[HSE] ordered NaBr₀.₇₅Cl₀.₂₅ (#38) (remark: doubtful: the cell and its end members may not have kept one structure): ΔE_mix vs. P42/mnm NaBr and P42/mnm NaCl = 2.164 meV atom⁻¹
[GGA-PBEsol] GaPOSeS₂ (#1): theoretical E_gap = 2.38 eV
[r²SCAN] InBNP (Pmc21): density of electronic states g(E) within roughly 0.2 eV on either side of the Fermi level = 0.064 states/eV per atom
[r²SCAN] Pt₅Pb₃ (#65): lowest zone-center optical phonon frequency (negative if imaginary) = -41.33 1/cm
[vdW-DF-cx] ordered Ba₀.₅Ca₀.₅O (#123) (remark: without LO-TO splitting): ω_max(Γ) = 354 1/cm
[HSE] YTeH (#187), -3.6% uniaxial strain parallel to [0001]: theoretical E_gap = 1.81 eV
[MACE-MPA-0 (machine-learned potential)] LiZn2GaO4 (I-42m): single-crystal elastic constant C44 = 77.35 GPa, Poisson's ratio (Hill) = 0.311, longitudinal wave speed c_L in a polycrystal = 6.027 km s⁻¹, shear sound speed (polycrystalline) = 3.157 km s⁻¹, θ_D^el = 461.2 K
[HISS] PtAg (#70): atomic volume = 16.2 A^3/atom
[MACE-MPA-0+D3(BJ) (machine-learned potential)] K₂TlBiI₄Br₂ (#1): E_form = -1.28 eV/atom
[HSE] Hf₂GaC (#194) (remark: doubtful: it includes the strain energy of another functional's geometry): E_form = -0.86 eV/atom
[GGA-PBEsol] RbSbO2 (C2/c): E_form = -1.58 eV/atom
[r²SCAN] AgCu (#221), lattice parameters set to PdCu values: electron-phonon interaction constant lambda = 0.208, electron mean free path at 300 K = 36.80 nm
[GLLB-SC] ordered Ge₀.₂Si₀.₈C (#82): theoretical E_gap = 2.63 eV
[LAK] ZnAg3 (Pmmm): theoretical E_gap = 0.00 eV
[LDA] Ti₄WCu₃ (#123) (remark: doubtful: it includes the strain energy of another functional's geometry): E_form = -0.03 eV/atom
[TASK] Cd₂SnZn₂Te₅ (#44): theoretical E_gap = 1.72 eV
[optB88-vdW] ZrNi2Al (Fm-3m): density of electronic states g(E) within roughly 0.2 eV on either side of the Fermi level = 0.811 states/eV per atom, mean Fermi speed = 3.404 10⁵ m/s
[PET-OMat-S (machine-learned potential)] Ba₂Zn₂SiPb (#187), [11̄00]–[112̄0] shear strain: +0.75%: lowest zone-center optical phonon frequency (negative if imaginary) = 15.79 1/cm
[HSE06+D3(BJ)] Pt₃SSe₅ (#156) (remark: doubtful: it relaxed to a cell whose proportions differ from the given one's by over 8%): atomic volume = 18.7 A^3/atom
[SevenNet-0 (machine-learned potential)] SrAuF₅ (#2) (remark: without LO-TO splitting): ω_max(Γ) = 549 1/cm
[r²SCAN] calcium orthosilicate (Ca₂SiO₄) (#55): atomic volume = 11.0 A^3/atom [measured: Ca2SiO4 (P21/c): volume = 12.33 Å³/atom (diffraction)]
[SG4] KCo₂As₂ (#139): theoretical E_gap = 0.00 eV [measured: band gap = 0 eV (a metal, no gap)]
[r²SCAN] Sr₃Al₂SnGe (#44): lowest zone-center optical phonon frequency (negative if imaginary) = 59.02 1/cm
[GGA-PBEsol] Mg₂Hg₄TeSe₅ (#8): incompressibility = 47 GPa